DFT results

Al4S2SeTe, V_Te^0 center in a sheet, supercell size: 32 atoms; LAK (remark: doubtful); ionisation energy 5.58 eV
ilmenite-type GeO3Zn (11-20), t_film = 7.6 Å; DFT (PBE); ionisation energy 7.24 eV
InN3ScY (010) [Imm2, orthorhombic], t_film = 9.5 Å; PW91; ionisation energy 3.74 eV
HSi [P-3m1, trigonal], two-dimensional structure, 5L; r2SCAN meta-GGA; ionisation energy 5.27 eV
gamma-GaSe [R3m, rhombohedral], two-dimensional structure, thickness 1 layer; r2SCAN meta-GGA; ionisation energy 6.13 eV; vs observed: GaSe (P-6m2): ionisation energy 5.4 eV (ultraviolet photoemission in ultrahigh vacuum)
ordered AlP0.8As0.2 (100) [I-4, tetragonal], t_film = 17.6 Å; DFT (PBE); ionisation energy 5.14 eV
Bi2S2Se [Pm, monoclinic], two-dimensional structure, 2L; PBE+D3(BJ) (remark: doubtful); ionisation energy 6.08 eV
ordered Zr0.25Ti0.75O2 (100) [Cmmm, orthorhombic], t_film = 9.7 Å; r2SCAN meta-GGA; ionisation energy 7.64 eV